r2SCAN meta-GGA run on CaMg2N2 (P-3m1), As substituting for N, 1 in 18 finished: length of lattice vector a = 3.578 Å, lattice parameter c = 6.145 Å, average distance from the impurity site to the 4 nearest atoms = 2.470 Å, relative change in mean atomic volume = 4.207 %
r2SCAN meta-GGA run on tetragonal CrNi₉Cu₂ (P4/mmm) finished: length of lattice vector a = 3.504 Å, lattice parameter c = 10.52 Å
r2SCAN meta-GGA run on orthorhombic MnFePt₂Ni₄ (Pmm2), substitutional lead on the platinum site (Pb_Pt) (next to 4 Mn, 6 Ni and 2 Pt), 1 in every 8 substituted finished: length of lattice vector a = 3.702 Å, cell length b = 3.743 Å, lattice parameter c = 7.297 Å, average distance from the impurity site to the 12 nearest atoms = 2.745 Å, relative change in mean atomic volume = 2.023 %
r2SCAN+rVV10 run on orthorhombic CrFCl₂ (Immm) finished: length of lattice vector a = 3.357 Å, cell length b = 3.810 Å, lattice parameter c = 11.69 Å
r2SCAN meta-GGA run on orthorhombic TiNbMoCo (Imm2) finished: length of lattice vector a = 3.211 Å, cell length b = 4.254 Å, lattice parameter c = 8.781 Å, density ρ = 8.186 g/cc, mean nearest-neighbour distance = 2.666 Å, minimum atomic pair distance r_min = 2.665 Å
DFT (PBEsol) run on triclinic CaCuF₅ (P1̄), substitutional sodium on the calcium site (Na_Ca), 1 in every 4 substituted (remark: not the ground state; doubtful: the cells may differ in a second way, such as a distortion that only some of them made, so their differences needn't come from the stated change) finished: length of lattice vector a = 5.448 Å, cell length b = 5.330 Å, lattice parameter c = 7.390 Å, relative change in mean atomic volume = -4.848 %
r2SCAN meta-GGA run on Mo3Ru (Pm-3n), Co substituting for Ru, 25% Co finished: length of lattice vector a = 4.939 Å, average distance from the impurity site to the 12 nearest atoms = 2.727 Å, relative change in mean atomic volume = -1.084 %
r2SCAN meta-GGA run on tetragonal K₂HgSnSe₄ (I4̄2m), substitutional gold on the mercury site (Au_Hg), 1 in every 4 substituted finished: length of lattice vector a = 8.094 Å, lattice parameter c = 7.069 Å, average distance from the impurity site to the 4 nearest atoms = 2.655 Å, relative change in mean atomic volume = -0.406 %
DFT (PBEsol) run on tetragonal MgLa₆Sn (P4/mmm) finished: length of lattice vector a = 5.003 Å, lattice parameter c = 9.881 Å, density ρ = 6.556 g/cc, mean nearest-neighbour distance = 3.491 Å, mean separation ⟨d⟩ between lanthanum and its 12 closest neighbors = 3.523 Å
r2SCAN meta-GGA run on monoclinic Y₃Mn₂Ge₇ (P2/m) finished: length of lattice vector a = 4.233 Å, cell length b = 4.243 Å, lattice parameter c = 12.68 Å
r2SCAN meta-GGA run on tetragonal Sc₂HfRh₉ (P4/mmm), substitutional lutetium on the scandium site (Lu_Sc), 1 in every 8 substituted finished: length of lattice vector a = 3.912 Å, lattice parameter c = 11.72 Å, average distance from the impurity site to the 12 nearest atoms = 2.803 Å, relative change in mean atomic volume = 0.503 %
DFT (PBEsol) run on hexagonal BaHSI (P6₃mc), substitutional lanthanum on the barium site (La_Ba), 1 in every 8 substituted finished: length of lattice vector a = 5.122 Å, lattice parameter c = 10.96 Å, average distance from the impurity site to the 3 nearest atoms = 2.892 Å, relative change in mean atomic volume = -3.748 %
r2SCAN meta-GGA run on cubic SrTiO3 (Pm-3m) finished: length of lattice vector a = 3.907 Å; vs measured: a = 3.905 Å
r2SCAN meta-GGA run on trigonal Zn₃Se₂Te (P3m1) finished: length of lattice vector a = 4.118 Å, lattice parameter c = 10.06 Å
DFT (PBEsol) run on EuAgP (P63/mmc) finished: length of lattice vector a = 4.310 Å, lattice parameter c = 7.805 Å; vs measured: a = 4.395, c = 8.057 Å
DFT (PBEsol) run on Ge7S3SeTe3 (P1), Sb substituting for Ge (next to 1 S and 2 Se), 1 in 14 finished: length of lattice vector a = 3.934 Å, cell length b = 4.265 Å, lattice parameter c = 19.66 Å, average distance from the impurity site to the 3 nearest atoms = 2.820 Å, relative change in mean atomic volume = 1.091 %
r2SCAN meta-GGA run on TiO (Pm), N substituting for O (site 1 of 9), 1 in 18 finished: length of lattice vector a = 7.658 Å, cell length b = 2.855 Å, lattice parameter c = 8.702 Å, average distance from the impurity site to the 5 nearest atoms = 2.031 Å, relative change in mean atomic volume = 0.043 %
r2SCAN meta-GGA run on HfCo4Ag (F-43m), Cu substituting for Ag, 1 in 4 finished: length of lattice vector a = 6.800 Å, average distance from the impurity site to the 16 nearest atoms = 2.823 Å, relative change in mean atomic volume = -1.303 %
r2SCAN meta-GGA run on rhombohedral Sc₈P₃S₄O (R3̄m), substitutional iodine on the sulfur site (I_S) (site 1 of 2), 1 in every 8 substituted finished: length of lattice vector a = 7.336 Å, lattice parameter c = 18.25 Å, average distance from the impurity site to the 6 nearest atoms = 2.995 Å, relative change in mean atomic volume = 2.286 %
r2SCAN meta-GGA run on rhombohedral Y₃Au₂Al₇ (R3̄m), substitutional lithium on the gold site (Li_Au), 25% Li substitution finished: length of lattice vector a = 5.525 Å, lattice parameter c = 26.07 Å, average distance from the impurity site to the 6 nearest atoms = 2.664 Å, relative change in mean atomic volume = -0.439 %
r2SCAN meta-GGA run on monoclinic Cu₂CdGeSe₂Te₂ (C2), substitutional silicon on the germanium site (Si_Ge), 1 in every 4 substituted finished: length of lattice vector a = 12.85 Å, cell length b = 5.979 Å, lattice parameter c = 5.964 Å, average distance from the impurity site to the 4 nearest atoms = 2.437 Å, relative change in mean atomic volume = -0.670 %
r2SCAN meta-GGA run on tetragonal Ca₄MgAg₅ (P4/mmm), substitutional indium on the magnesium site (In_Mg), 1 in every 4 substituted finished: length of lattice vector a = 3.622 Å, lattice parameter c = 18.08 Å, average distance from the impurity site to the 8 nearest atoms = 2.995 Å, relative change in mean atomic volume = 0.314 %
r2SCAN meta-GGA run on δ-AuSn (P63/mmc), Pb substituting for Au, 1 in 16 finished: length of lattice vector a = 4.399 Å, lattice parameter c = 5.635 Å, average distance from the impurity site to the 8 nearest atoms = 3.032 Å, relative change in mean atomic volume = 2.545 %
r2SCAN meta-GGA run on rhombohedral MgAu₄Zn₂Al (R3̄m), substitutional germanium on the aluminum site (Ge_Al), 1 in every 4 substituted finished: length of lattice vector a = 4.520 Å, lattice parameter c = 22.13 Å, average distance from the impurity site to the 8 nearest atoms = 2.819 Å, relative change in mean atomic volume = 1.050 %